Calculated properties

With DFT-r2SCAN, we obtain for Mn2STe (Cm) a largest on-site spin moment of 3.949 Bohr magnetons.

With DFT-HSE06, we obtain for a sheet of CdGeCl6 an E_vac − E_CBM of 4.6 eV.

Calculations on Zr2S2SeTe (Pm) with vdW-DF yield a D(E) averaged from about 0.4 eV below to about 0.4 eV above E_F of 0.364 states/eV per atom.

With PET-MAD-S 1.6 (machine-learned potential), we obtain for monoclinic GeHfSi3Ti (C2) (+2.4% biaxial strain in the (001) plane, other dimensions held) an energy difference ΔE with respect to the unstrained lattice of 14.64 meV/atom and an avg. in-plane stress (+ = tension) of 5.915 GPa.

With HSE06@PBE, we obtain for a freestanding sheet of GeS (germanium monosulfide) (+0.5% biaxial strain in its plane) a calculated band gap of 2.5 eV.

Calculations on PtIrNi2Si2 (P3m1) with DFT-PBE yield a calculated band gap of 0.0 eV.

Calculations on cubic NiCu intermetallic (Pm-3m) (on the lattice of NiAl) with DFT-PBE (remark: doubtful) yield a D(E) averaged from about 0.2 eV below to about 0.2 eV above E_F of 1.325 states/eV per atom and a spin polarisation near the Fermi level of -57.45 %.

With GFN1-xTB (tight binding), we obtain for monoclinic CN5Ti6 (C2/m) (+2.25% biaxial strain in the (100) plane, other dimensions held) an energy difference ΔE with respect to the unstrained lattice of 16.20 meV/atom and an avg. in-plane stress (+ = tension) of 11.26 GPa.

Calculations on orthorhombic CHf2N3Ti2 (Pmm2) with PET-OMAD-S (machine-learned potential) yield an atomic volume of 11 A^3/atom.

Calculations on rhombohedral AlAsGaSb (R3m) (+2% biaxial strain in the (0001) plane) with PBE+D3(BJ) yield an atomic volume of 27 A^3/atom.

With MACE-MPA-0 (machine-learned potential), we obtain for trigonal Pb4Ta2O9 (lead tantalum oxide) (P-3m1) a formation enthalpy of -2.0 eV atom⁻¹.

Calculations on ilmenite cadmium metastannate (R-3) with PBE+rVV10L yield a calculated band gap of 1.2 eV. In experiments on CdSnO3 (R-3), the band gap is 3.07 eV (ilmenite).

Calculations on trigonal ordered In0.5Al0.5N (P3m1) (+0.5% biaxial strain in the (0001) plane) with LAK yield an atomic volume of 13 A^3/atom.

With PBE+U, we obtain for Eu6O4Cl3Br (Pmn21) an atomic volume of 26 A^3/atom.

Calculations on tetragonal Ba3ZrTi2O9 (barium zirconium titanium oxide) (P4mm) (+0.75% biaxial strain in the (001) plane) with PET-OMAD-S (machine-learned potential) yield an energy difference ΔE with respect to the unstrained lattice of 1.257 meV/atom and an avg. in-plane stress (+ = tension) of 2.020 GPa.

Calculations on post-perovskite calcium iridate (at 16 GPa) with DFT-PBEsol (remark: doubtful) yield a total magnetic moment per atom of 0.1 μ_B/atom. Experiment gives CaIrO3 (Cmcm) at ambient pressure a saturation moment per atom of 0.008 μB (polycrystal, 5 K, SQUID magnetometry).

Calculations on HfSnO4 (Pmn21) with DFT-PBE yield a formation enthalpy of -2.6 eV atom⁻¹.

With DFT-PBE, we obtain for orthorhombic AgCuS (silver copper sulfide) (Cmcm) (-1.5% biaxial strain in the (001) plane) a maximum first-shell bond length around copper of 2.273 Å and a relative change in the (001) interplanar spacing of 1.311 %.

Calculations on orthorhombic VNbO4 (vanadium niobium oxide) (Cmmm) (+2% biaxial strain in the (001) plane) with DFT-PBEsol yield a D(E) averaged from about 0.2 eV below to about 0.2 eV above E_F of 0.525 states/eV per atom, a spin polarisation near the Fermi level of 79.60 %, a largest on-site spin moment of 1.439 Bohr magnetons, an energy difference ΔE with respect to the unstrained lattice of 9.403 meV/atom and an avg. in-plane stress (+ = tension) of 7.309 GPa.

Calculations on orthorhombic MoAs (molybdenum monoarsenide) (Pnma) (on the lattice of FeAs) with DFT-PBE yield an average distance from each atom to its closest neighbor of 2.415 Å and an average distance from the Mo site to its 6 nearest neighbors of 2.455 Å.

Calculations on Sr2CeWS6 (P4/mmm) (at 4 GPa) with DFT-PBEsol yield an atomic volume of 23 A^3/atom.

With DFT-PBEsol, we obtain for orthorhombic CoNi2Si6 (cobalt nickel silicide) (Immm) (+3% uniaxial strain along [100]) a calculated band gap of 0.0 eV.

Calculations on rhombohedral GaInSSe (R3m) (+3% uniaxial strain along [11-20], other dimensions held) with r2SCAN+rVV10 yield a hole eff. mass (directional harmonic avg.) of 0.299 m₀.

With MACE-MPA-0 (machine-learned potential), we obtain for tetragonal ZrSiO4 (zirconium silicate) (P-42_1m) a bulk modulus of 203 GPa. Measurements on ZrSiO4 (zircon, I41/amd) find a bulk modulus of 227.9 GPa (single crystal, 298 K, adiabatic, nonmetamict).